Q: What does rVV10 give for Rb2ZrCl6 [R-3] (+3.6% biaxial strain in the (11-20) plane)?
A: The volume is 29.9 Å3/atom.
Measurements on unstrained Rb2ZrCl6 (Fm-3m) find a volume of 29.29 Å³/atom (diffraction).

Task: estimate the rev-vdW-DF2 result for CuBiOTe [P4/nmm, #129] (uniaxially strained by -1.5% along [100]).
Answer: D(E) averaged from about 0.2 eV below to about 0.2 eV above EF 0.106 states/eV per atom

Q: What does HSEsol give for BeHgPb₂As₄ [I4̄2m, #121]?
A: The volume is 25.5 Å3/atom.

Task: estimate the HSE result for CrAg3Te4 [P-43m].
Answer: elastic stiffness constant C44 1.13 GPa, largest on-site spin moment 3.258 μ_B, Poisson's ratio νH in the Hill approximation 0.415, longitudinal sound velocity vl (polycrystalline) 1.810 km/s, polycrystalline shear wave velocity 0.691 km/s and Debye temperature from elastic wave velocities 71.48 K

Task: estimate the GGA-PBEsol result for AcKSe₂ [R3̄m, #166] (-1% equibiaxial strain in (0001)) (remark: without LO-TO splitting).
Answer: highest Γ-point phonon frequency 149 cm^-1

Task: estimate the r²SCAN result for CsK₃Pb₄O₆ [R3, #146].
Answer: mh* (harmonic average over directions) 0.361 m_e, largest normal-mode wavenumber at the simulation cell's Brillouin-zone center 578.3 cm^-1 and excess enthalpy over a mechanical mixture of I213 K₂Pb₂O₃ and I213 Cs₂Pb₂O₃ 14.97 meV atom⁻¹

Q: What does TPSS give for TiIr [Cmmm, #65]?
A: The D(E) averaged from about 0.4 eV below to about 0.4 eV above EF is 0.779 states/eV per atom.

Task: estimate the LDA result for Li₂Ga [Cmcm, #63] (uniaxially strained by +2% along [010]).
Answer: volume 14.4 Å3/atom
Experimentally, unstrained Li2Ga (Cmcm) has a volume of 15.83 Å³/atom (diffraction).

Q: What does AM05 give for CaBiO₂I [I4mm, #107]?
A: The volume is 21.2 Å3/atom.

Task: estimate the r²SCAN result for Mg₂CdZn₃O₆ [P3m1, #156].
Answer: computed band-gap energy 1.95 eV

Q: What does AM05 give for LaHf2Zn3In6 [C2/m]?
A: The D(E) averaged from about 0.4 eV below to about 0.4 eV above EF is 0.375 states/eV per atom.

Task: estimate the r2SCAN+D3(BJ) result for In₅Si [P2/m, #10].
Answer: computed band-gap energy 0.00 eV

Q: What does r²SCAN give for Mg3ZnSeTe3 [Pm]?
A: The mh* (harmonic average over directions) is 0.443 m_e.

Q: What does HSE give for AuCuIn₂Te₄ [I4̄, #82]?
A: The computed band-gap energy is 0.58 eV.

Q: What does GGA-PBEsol give for rock salt indium monoselenide [Fm3̄m, #225] (uniaxially strained by +1% along [001])?
A: The lowest zone-centre optic mode frequency (negative when imaginary) is 86.26 cm^-1.

Task: estimate the GAM result for CoNiAg [I4mm] (remark: doubtful: it includes the strain energy of another functional's geometry).
Answer: ΔEf 0.30 eV/atom